crystal; space group; system; experimental value; method; calculated smallest direct gap [eV]
B4P2AsSb; Amm2; external pressure of 10 GPa; -; HSE12; 1.572
Ba2MgF6; I4/mmm; +0.75% (001) biaxial strain; -; hybrid DFT (HSE06); 9.119
RbPtO6Cl; P312; -1% [0001] uniaxial strain; -; r²SCAN0+SOC; 4.377
Y2Se3; C2/m; +1.5% biaxial strain in the (001) plane; -; DFT (r2SCAN); 2.044
Cs2GeF2Cl4; I4/mmm; +3% equibiaxial strain in (001), other strain components zero; -; TASK; 4.725
triclinic Mg2V2O7; -; -3% (010) biaxial strain; -; DD-r²SCANH; 5.434
PbCdS2; R-3m; -; -; WC; 1.112
Ag2HgBr2I2; P1; -; -; HSE03+SOC; 1.985
monoclinic HfO2; P2_1/c; +3% [001] uniaxial strain; unstrained HfO2 (monoclinic, P21/c): smallest direct gap 5.61 eV (powder, 300 K, diffuse reflectance); HSE12; 6.313
SrZrN2; R-3m; +2.4% biaxial strain in the (0001) plane; -; r²SCAN0; 2.637
CaZn3SeTe3; R3m; -; -; evGW0@r²SCAN; 2.670
AgCuAl2Te4; I-4; -; -; WC; 0.994